With GFN1-xTB (tight binding), we obtain for Pb$_4$SnSe$_2$Te$_3$ (R3m, rhombohedral) (under biaxial strain of -4.5% in the (0001) plane) a volume of 26.7 Å³/atom.

With r²SCAN, we obtain for the indium aluminum gallium arsenide InAlGa2As4 (Amm2, orthorhombic) a volume of 24.2 Å³/atom.

Calculations on silicon dioxide (P6$_3$22, hexagonal) with rigid-ion Morse (force field) (remark: doubtful) yield a volume of 17.0 Å³/atom. When SiO2 (P3121) is measured, the volume is 12.58 Å³/atom (diffraction).

With PET-OMat-S (machine-learned potential), we obtain for Cd$_6$ZnS$_7$ (R3m, rhombohedral) a volume of 25.3 Å³/atom.

With r²SCAN, we obtain for Pb$_2$SnZnS$_4$ (Pm, monoclinic) a volume of 28.2 Å³/atom.

Calculations on LaAuSn (F-43m) with PET-OMAD-S (machine-learned potential) yield a volume of 27.4 Å³/atom.

Calculations on In$_5$AlAs$_6$ (P3m1, trigonal) (uniaxial strain ∥ [1$\bar{1}$00]: -0.75%) with HSE yield a volume of 27.4 Å³/atom.

Calculations on In$_4$GaP$_2$Sb$_3$ (R3m, rhombohedral) (under biaxial strain of +1.6% in the (0001) plane) with r²SCAN yield a volume of 30.7 Å³/atom.

With rMS-RPBEl, we obtain for PdPt$_5$Ag$_2$ (Immm, orthorhombic) (uniaxial strain ∥ [001]: +0.8%) a volume of 15.4 Å³/atom.

With PET-OMAD-S (machine-learned potential), we obtain for Cs2K2Mg4SbAs3 (I4mm) (-0.75% biaxial strain in the (001) plane) a volume of 29.7 Å³/atom.

Calculations on K$_5$AuP$_2$ (R$\bar{3}$m, rhombohedral) with r²SCAN yield a volume of 30.0 Å³/atom. Measurements on K5AuP2 (P63/mmc) find a volume of 32.18 Å³/atom (diffraction).

Calculations on TiAuIn (F$\bar{4}$3m, cubic) (under biaxial strain of +3% in the (001) plane) with DFT-LDA yield a volume of 20.3 Å³/atom.

With GFN1-xTB (tight binding), we obtain for InGa$_4$AlP$_6$ (P3m1, trigonal) a volume of 22.7 Å³/atom.

Calculations on ScZr$_5$ (P$\bar{6}$2m, hexagonal) with TM yield a volume of 23.2 Å³/atom.

Calculations on RaBe$_2$AsP (Cmcm, orthorhombic) with PET-MAD-S 1.6 (machine-learned potential) yield a volume of 20.1 Å³/atom.

Calculations on MgHg$_4$SeTe$_4$ (Imm2, orthorhombic) (1 GPa) with GGA-PBEsol yield a volume of 32.1 Å³/atom.